Q: What does HSE06 give for a neutral H interstitial (H_i) in KYRuH6 [F-43m] (36-atom cell)?
A: The calculated largest gap near EF is 3.068 eV and the calculated E_LUMO − E_HOMO is 0.000 eV.

Q: What does BEEF-vdW give for ZnAg11Nb4S16 [I-42m]?
A: The calculated largest gap near EF is 1.079 eV and the calculated E_LUMO − E_HOMO is 0.201 eV.

Task: estimate the BEEF-vdW result for a substitutional Zr impurity at the Mg site (Zr_Mg) (4-fold site) in majindeite (Mg2Mo3O8) (1 in 4) (remark: doubtful: this method may have relaxed the cell to another structure than the given one).
Answer: calculated largest gap near EF 0.280 eV and calculated E_LUMO − E_HOMO 0.000 eV

Q: What does WC give for rhombohedral perovskite KNbO3?
A: The calculated largest gap near EF is 1.854 eV and the calculated E_LUMO − E_HOMO is 1.854 eV.

Q: What does HSE06 give for a neutral Y interstitial (Y_i) in YAgSeTe [Cmm2] (32-atom cell)?
A: The calculated largest gap near EF is 1.415 eV and the calculated E_LUMO − E_HOMO is 0.000 eV.

Task: estimate the PBEsol result for a neutral Na-site vacancy (V_Na) in NaZnP [P6_3/mmc] (24-atom cell).
Answer: calculated largest gap near EF 1.236 eV and calculated E_LUMO − E_HOMO 0.000 eV

Task: estimate the WC result for a substitutional Ba impurity at the Rb site (Ba_Rb) in ordered Cs0.5Rb0.5BrF [I4mm] (1 in 5) (remark: doubtful).
Answer: calculated largest gap near EF 0.928 eV

Task: estimate the HSE06 result for a substitutional Au impurity at the Ga site (Au_Ga) in alpha-Ga2O3 (6.25% Au).
Answer: calculated largest gap near EF 2.435 eV, calculated E_LUMO − E_HOMO 2.435 eV, total spin moment per cell 2 Bohr magnetons and maximum atom-resolved spin moment 0.962 Bohr magnetons
Measurements on undoped Ga2O3 (α, corundum, R-3c) find a band gap of 5.1 eV.

Task: estimate the PBEsol result for a substitutional As impurity at the Sb site (As_Sb) in Zr2Pt2GaSb [Fdd2] (1 in 4).
Answer: calculated largest gap near EF 1.104 eV and calculated E_LUMO − E_HOMO 1.104 eV

Task: estimate the LDA result for a neutral Hf-on-Si antisite defect (Hf_Si) in HfGe3Si2N8 [C2/m] (28-atom cell).
Answer: calculated largest gap near EF 0.398 eV and calculated E_LUMO − E_HOMO 0.398 eV

Task: estimate the HSE06 result for a substitutional Ge impurity at the In site (Ge_In) in InNbO4 [Pnc2] (1 in 4) (remark: doubtful: a missing or small moment may come from starting with too little spin, or none).
Answer: calculated largest gap near EF 4.237 eV and calculated E_LUMO − E_HOMO 0.000 eV

Q: What does r²SCAN0 give for a neutral Zn-on-Br antisite in RbZn2BO3Br2 [R32] (36-atom cell)?
A: The calculated largest gap near EF is 2.788 eV, the calculated E_LUMO − E_HOMO is 2.488 eV, the total spin moment per cell is 1 Bohr magnetons and the maximum atom-resolved spin moment is 0.150 Bohr magnetons.
Measurements on undoped RbZn2BO3Br2 (R32) find an optical gap of 5.79 eV (UV absorption edge).

Q: What does HSE06 give for a neutral Ga vacancy (next to 1 As, 2 P and 1 Sb) in Ga8P6AsSb [Amm2] (32-atom cell)?
A: The calculated largest gap near EF is 0.512 eV and the calculated E_LUMO − E_HOMO is 0.000 eV.

Task: estimate the PBEsol result for Cd3SeTe2 [P-4m2].
Answer: calculated largest gap near EF 0.463 eV and calculated E_LUMO − E_HOMO 0.463 eV

Q: What does rMS-RPBEl give for a substitutional Ni impurity at the Al site (Ni_Al) in Ca4Al6O13 [I-43m] (1 in 12)?
A: The calculated largest gap near EF is 1.967 eV and the calculated E_LUMO − E_HOMO is 1.967 eV.

Task: estimate the HSE06+D3(BJ) result for ordered Cd0.5Zn0.5I2 [P-4m2].
Answer: calculated largest gap near EF 3.263 eV and calculated E_LUMO − E_HOMO 3.263 eV

Q: What does HSE06 give for a substitutional C impurity at the Se site (C_Se) (site 1 of 2) in epsilon-InSe (1 in 16) (remark: doubtful)?
A: The calculated largest gap near EF is 0.623 eV.
When undoped InSe (P-6m2) is measured, the band gap is 1.31 eV (4 K, near-band-edge photoluminescence peak).

Task: estimate the r²SCAN+rVV10 result for a substitutional Ni impurity at the Ta site (Ni_Ta) in ferroelectric LiTaO3 (1 in 8).
Answer: calculated largest gap near EF 2.123 eV and calculated E_LUMO − E_HOMO 0.000 eV
Measurements on undoped LiTaO3 (R3c) find a band gap of 4.7 eV.

Q: What does PBEsol give for a substitutional Li impurity at the Mg site (Li_Mg) (site 1 of 2) in Mg2PbMnO6 [R3] (1 in 8)?
A: The calculated largest gap near EF is 0.718 eV and the calculated E_LUMO − E_HOMO is 0.000 eV.

Q: What does r²SCAN+D4 give for a substitutional Br impurity at the S site (Br_S) in ordered MgS0.25Te0.75 [Pmn2_1] (1 in 4)?
A: The calculated largest gap near EF is 3.008 eV and the calculated E_LUMO − E_HOMO is 0.000 eV.

Q: What does PBEsol give for ordered Cd0.5Zn0.5S0.75Te0.25 [Pm]?
A: The calculated largest gap near EF is 0.653 eV and the calculated E_LUMO − E_HOMO is 0.653 eV.

Q: What does HSE06 give for Bi substituting for Sn (site 2 of 2) in Sr9Sn3O2 [P-3m1] (1 in 6)?
A: The calculated largest gap near EF is 0.297 eV and the calculated E_LUMO − E_HOMO is 0.000 eV.

Task: estimate the BEEF-vdW result for Ag substituting for Pb in PbZnSe2 [P63mc] (1 in 8).
Answer: calculated largest gap near EF 0.981 eV and calculated E_LUMO − E_HOMO 0.000 eV

Q: What does DD-RSH-CAM give for a substitutional B impurity at the Ge site (B_Ge) in orthorhombic CaGeO3 perovskite (1 in 8)?
A: The calculated largest gap near EF is 4.500 eV, the calculated E_LUMO − E_HOMO is 4.500 eV, the total spin moment per cell is 1 Bohr magnetons and the maximum atom-resolved spin moment is 0.552 Bohr magnetons.